Simulation summary

[rVV10] Td-tungsten(IV) selenide (Pmn21) (remark: without LO-TO splitting): top zone-centre optical mode = 281 cm⁻¹ [measured: WSe2 (P63/mmc): highest zone-centre phonon 310 cm⁻¹ (resonant Raman scattering)]
[HSE12s] tetragonal CCaInSr2 (P4/mmm): bulk elastic modulus = 33 GPa
[vdW-DF2] tetragonal ordered MgSe0.5Te0.5 (P4/mmm): average volume per atom = 25.4 Å3/atom
[PET-OMAD-S (machine-learned potential)] Ti2Sn (I4/mmm), +3.6% shear strain between [001] and [100]: wavenumber of the lowest-lying optical phonon at the Brillouin zone centre (negative if imaginary) = 182.6 cm⁻¹
[HSE12s+SOC] hexagonal ordered NbSe0.75S0.25 (P-6m2), at 10 GPa: calculated E_gap = 0.00 eV
[HSE06] cubic Cu4InSn (F-43m): formation energy = -0.03 eV per atom
[optB88-vdW] tetragonal HfMgPd (P4/nmm): D(E) averaged from about 0.2 eV below to about 0.2 eV above EF = 0.542 states/eV per atom
[N12] tetragonal Cd3LaLuSc (I4/mmm), on the lattice of LaLuScAg3: D(E) averaged from about 0.4 eV below to about 0.4 eV above EF = 0.957 states/eV per atom
[PET-OMat-S (machine-learned potential)] In4GaAs5 (Imm2) (remark: without LO-TO splitting): top zone-centre optical mode = 228 cm⁻¹ [measured: In0.8Ga0.2As (alloy, F-43m): highest zone-centre phonon 250 cm⁻¹ (far-infrared reflectivity)]
[r²SCAN0] trigonal Hg2PbTe4Zn (P3m1) (remark: doubtful: the step to a band edge, which was taken from another method's bands, may not hold here): calculated smallest direct gap = 1.534 eV
[PBEsol] hexagonal Ga2PdRhTi2 (P-6m2): bulk elastic modulus = 171 GPa
[r²SCAN] cubic AlHfLiPt (F-43m): conduction-band effective mass = 1.66 m_0
[LDA] 3R-copper(I) aluminate, +3% biaxial strain in the (10-10) plane (remark: without LO-TO splitting): top zone-centre optical mode = 712 cm⁻¹ [measured: unstrained CuAlO2 (delafossite, R-3m): highest zone-centre phonon 767 cm⁻¹ (powder, Raman spectroscopy)]
[HSE06+D3] monoclinic BrSSc (C2/m): average nearest-neighbor distance at the 4-coordinate Sc site = 2.507 Å
[HSE06] orthorhombic AlIrO4 (Cmmm) (remark: doubtful: it includes the strain energy of another functional's geometry): formation energy = -1.59 eV per atom
[HSE06] monoclinic CsTe2V (C2/c): largest on-site spin moment = 2.139 μB